Sc5Co4Cu in P4/mmm | PET-OMat-S (machine-learned potential) | volume: 15.6 Å³/atom
cadmium telluride (CdTe) | Stillinger-Weber (force field) | volume: 34.4 Å³/atom; vs lab value: volume 34.01 Å³/atom (diffraction)